Simulation summary

Within r²SCAN+rVV10, KO2Pt in P2/m, #10 is found to have a calculated energy gap of 1.38 eV.

mercuric sulfate in C2/c, #15 was studied in r²SCANh, where its calculated energy gap equals 3.70 eV. Measurements on HgSO4 (Pmn21) find a band gap of 4.13 eV (298 K, UV-Vis-NIR transmittance).

Within DFT-HSE06, C2Mn3N4O in R-3m, #166 is found to have a calculated energy gap of 3.30 eV.

Within DFT-r2SCAN, BeMo in Pm-3m, #221 is found to have a calculated energy gap of 0.00 eV.

Within DFT-HSE06, InRh(BO3)2 in R-3 is found to have a calculated energy gap of 4.11 eV.

Within r²SCAN+U, FMn3O4 in Cmcm, #63 is found to have a calculated energy gap of 0.89 eV.

F3NaPb in P63, #173 was studied in HSE06+D3, where its calculated energy gap equals 5.57 eV.

Co2Se3Si in P21, #4 was studied in r²SCAN+rVV10, where its calculated energy gap equals 0.00 eV.